Calculated properties

PET-OMat-S (machine-learned potential) predicts that HfTi2VO8 (P-4m2, #115) (+2.4% (001) biaxial strain) has a V/N of 12 A^3/atom.
MACE-MPA-0 (machine-learned potential) gives TiIrCo2 (P4/mmm, #123) a V/N of 13 A^3/atom.
SevenNet-l3i5 (machine-learned potential) gives titanium dioxide (TiO2) (P6422, #181) a V/N of 20 A^3/atom. Experiment gives TiO2 (P42/mnm) a volume of 10.38 Å³/atom (diffraction).
PET-OMat-S+D3(BJ) (machine-learned potential) predicts that zirconium molybdate (ZrMo2O8) (P-3m1, #164) (-1.5% (0001) biaxial strain) has a V/N of 17 A^3/atom. As measured, unstrained ZrMo2O8 (C2/c) has a volume of 13.00 Å³/atom (diffraction).
PBEsol predicts that Mg2ZnHgSTe3 (Pmm2, #25) (-0.5% (001) biaxial strain) has a V/N of 29 A^3/atom.
PET-OMat-S (machine-learned potential) gives GeSc2Se2Te2 (I-4m2, #119) (-0.8% (001) biaxial strain) a V/N of 27 A^3/atom.
MACE-MPA-0+D3(BJ) (machine-learned potential) predicts that BiInGa2O6 (R3, #146) has a V/N of 12 A^3/atom.
rVV10 predicts that ordered W0.25Mo0.75O3 (Pm, #6) (under uniaxial strain of -1.5% in the [100] direction) has a V/N of 13 A^3/atom.
PBE gives Sn2CSi (R3m) a V/N of 22 A^3/atom.
PET-MAD-S 1.6+D3(BJ) (machine-learned potential) gives YSc2N3 (P-3m1, #164) a V/N of 12 A^3/atom.
PBEsol predicts that Ni2SeO (P4/mmm, #123) (under 7.5 GPa) has a V/N of 12 A^3/atom.
PBE predicts that Hf2SnSe6 (Immm, #71) (under 4 GPa) has a V/N of 23 A^3/atom.
r2SCAN predicts that SnSi2 (I-4m2, #119) (-1.6% (110) biaxial strain) has a V/N of 24 A^3/atom.
LDA predicts that tantalum phosphide (TaP) (I41md, #109) has a V/N of 15 A^3/atom.
PBE gives Ba2Sr2MoRuO8 (Amm2, #38) (+1% (001) biaxial strain) a V/N of 15 A^3/atom.
rigid-ion Morse (force field) gives BST50 (BaSrTi2O6) (Cm, #8) (remark: doubtful) a V/N of 12 A^3/atom.
PBEsol gives Sr2RuSnO6 (Fm-3m) a V/N of 13 A^3/atom.
PET-OMat-S (machine-learned potential) predicts that Ta (Im-3m) (+1.5% biaxial strain in the (110) plane) has a V/N of 18 A^3/atom. When unstrained Ta (Im-3m) is measured, the volume is 18.06 Å³/atom (diffraction).
PBEsol gives ordered Cd0.5Zn2.5P2 (P-42m, #111) a V/N of 19 A^3/atom.
PET-OMAD-S+D3(BJ) (machine-learned potential) gives Bi2O3 (Fd-3m) a V/N of 16 A^3/atom. When Bi2O3 (P-421c) is measured, the volume is 16.91 Å³/atom (diffraction).
PBE gives HfWO5 (Pmn21) (+1% biaxial strain in the (010) plane) a V/N of 15 A^3/atom.
PBEsol predicts that HfWZr2Si4 (Pm, #6) (under uniaxial strain of -1% in the [010] direction) has a V/N of 16 A^3/atom.
PBE gives ordered Sn0.3Ge0.7 (R3m, #160) (+1.5% (0001) biaxial strain) a V/N of 28 A^3/atom.
r2SCAN predicts that ordered Hf0.5Ti0.5O2 (R-3m, #166) has a V/N of 10 A^3/atom.
rigid-ion Morse (force field) gives Mg2ZnO3 (P-3m1, #164) (under uniaxial strain of +3% in the [0001] direction) a V/N of 10 A^3/atom.
PBEsol gives AgGa3 (Cmmm) a V/N of 17 A^3/atom.
RPBE gives zinc-blende Si0.5Ge0.5 (F-43m, #216) a V/N of 22 A^3/atom.
PET-MAD-S 1.6 (machine-learned potential) gives C15 SrPd2 a V/N of 20 A^3/atom. Experimentally, SrPd2 (Fd-3m) has a volume of 19.97 Å³/atom (diffraction).
MACE-MPA-0 (machine-learned potential) predicts that V2MnFe (P4/mmm) has a V/N of 12 A^3/atom.
PBE predicts that sodium selenide (Na2Se) (P63/mmc, #194) (under 0.5 GPa) has a V/N of 23 A^3/atom. In experiments on Na2Se (Fm-3m) at ambient pressure, the volume is 26.31 Å³/atom (diffraction).
PBEsol predicts that InGaNAs (P3m1, #156) (under uniaxial strain of -1.2% in the [0001] direction) has a V/N of 19 A^3/atom.
PET-OMAD-S (machine-learned potential) predicts that Ti3Nb3Al2C4 (P3m1, #156) (+1.5% (0001) biaxial strain) has a V/N of 13 A^3/atom.